Calculated properties

According to r2SCAN+rVV10, Sr2Ti2SnO8 in No. 12 has a cell volume per atom of 13.8 Å³ per atom. At the LDA level, PdCu in No. 166 shows a cell volume per atom of 12.7 Å³ per atom. When PdCu (Pm-3m) is measured, the volume is 13.34 Å³/atom (diffraction). At the r²SCAN level, sodium lanthanum titanate in No. 123 (under an applied pressure of 2.5 GPa) shows a cell volume per atom of 11.6 Å³ per atom. According to HSE, YGe2 in No. 141 (under biaxial strain of -2% in the (001) plane) has a cell volume per atom of 21.1 Å³ per atom. At the r2SCAN+D3(BJ)+SOC level, Zr6SiAs2 in No. 189 shows a cell volume per atom of 19.5 Å³ per atom. At the rSCAN level, L12 FePd3 in No. 221 (FM) shows a cell volume per atom of 14.4 Å³ per atom. At the rVV10 level, C2H7N3O2 in P-1 (+1.2% biaxial strain in the (010) plane) shows a cell volume per atom of 7.9 Å³ per atom. Measurements on unstrained C2H7N3O2 (P-1) find a volume of 7.98 Å³/atom (293 K, diffraction). At the PET-OMat-S (machine-learned potential) level, Cu2GeSe3 in Cc (-0.5% uniaxial strain along [100]) shows a cell volume per atom of 22.2 Å³ per atom. Experiment gives unstrained Cu2GeSe3 (Cc) a volume of 21.48 Å³/atom (293 K, diffraction). According to HSE, WPt6Ga in No. 123 has a cell volume per atom of 15.1 Å³ per atom. According to PET-MAD-S 1.6 (machine-learned potential), Mg2In6N in No. 225 has a cell volume per atom of 22.7 Å³ per atom. According to MACE-MPA-0 (machine-learned potential), B2 iron rhodium has a cell volume per atom of 13.7 Å³ per atom. Experimentally, it has a volume of 13.41 Å³/atom (diffraction). According to BEEF-vdW, CrPd5Cu2 in I4/mmm (remark: not the ground state) has a cell volume per atom of 14.8 Å³ per atom. According to r²SCAN, TaTi3Si2 in No. 42 has a cell volume per atom of 15.6 Å³ per atom. At the GGA-PBEsol level, Rb2LaLuTe4 in P2/m shows a cell volume per atom of 37.3 Å³ per atom. At the r2SCAN-L level, LuS2 in No. 14 shows a cell volume per atom of 19.1 Å³ per atom. At the HSE06+D3(BJ) level, Ga2Sb2Se3Te3 in No. 10 shows a cell volume per atom of 25.4 Å³ per atom. At the MACE-MPA-0 (machine-learned potential) level, LaRhAuGa2 in No. 129 shows a cell volume per atom of 20.6 Å³ per atom. At the MACE-MPA-0 (machine-learned potential) level, Cu2ZnGeS2Se2 in No. 5 shows a cell volume per atom of 20.8 Å³ per atom. At the SevenNet-l3i5 (machine-learned potential) level, HfZrSi4C6 in No. 8 shows a cell volume per atom of 12.0 Å³ per atom. According to GGA-PBEsol, Rh4CuAl3 in No. 47 (under an applied pressure of 3 GPa) has a cell volume per atom of 12.8 Å³ per atom. According to AM05, SrAg4 in No. 139 (under biaxial strain of -1.6% in the (100) plane) has a cell volume per atom of 22.6 Å³ per atom. According to r²SCAN, YbAg2P2 in No. 164 has a cell volume per atom of 19.5 Å³ per atom. According to CHGNet 0.3.0 (machine-learned potential), SrPbH2O2ClBr in P3m1 (+1.6% uniaxial strain along [11-20]) has a cell volume per atom of 20.1 Å³ per atom. According to GGA-PBEsol, Sc4InY2Sb7 in R-3m (at 4.5 GPa) has a cell volume per atom of 24.7 Å³ per atom. At the vdW-DF3-opt2 level, PdHgIn4 in No. 123 shows a cell volume per atom of 24.7 Å³ per atom. According to SevenNet-l3i5 (machine-learned potential), La2CuO4 in Cmce (-1.5% biaxial strain in the (001) plane) has a cell volume per atom of 13.8 Å³ per atom. In the lab, unstrained La2CuO4 (Cmce) shows a volume of 13.58 Å³/atom (diffraction). At the SOGGA level, Ni7Si in Fm-3m (-1.2% uniaxial strain along [111]) shows a cell volume per atom of 10.2 Å³ per atom. According to r²SCAN, NbSnSi6C4Ge4 in No. 38 has a cell volume per atom of 15.9 Å³ per atom. According to PET-MAD-S 1.6 (machine-learned potential), Nb4GaC2 in No. 166 (-2% [11-20] uniaxial strain) has a cell volume per atom of 14.2 Å³ per atom. At the GGA-PBEsol level, Mg3WPt12 in P4/mmm shows a cell volume per atom of 14.9 Å³ per atom. At the GGA-PBEsol level, ZrW2CrC4 in No. 160 shows a cell volume per atom of 10.3 Å³ per atom. At the GGA-PBEsol level, Ga2AlNAs2 in No. 156 shows a cell volume per atom of 18.7 Å³ per atom.